Simulation summary

In experiments on CdS (F-43m), the volume is 24.81 Å³/atom (diffraction). r²SCANh predicts that hawleyite (cadmium(II) sulfide) has a V/N of 25.3 Å³ per atom. r2SCAN meta-GGA gives CuHgF4 (I4/mcm) a max. atomic moment of 0.75 μ_B, a net magnetization of 0.00 T and an energy advantage of parallel spin alignment over the best alternative arrangement of -1 meV per magnetic atom. r²SCAN+rVV10 gives the (100) surface of La3Si2O (Cmmm) a work function φ of 2.64 eV. r2SCAN meta-GGA predicts that the (11-20) surface of h-yttrium indate has a surface energy γ of 1.03 J/m2.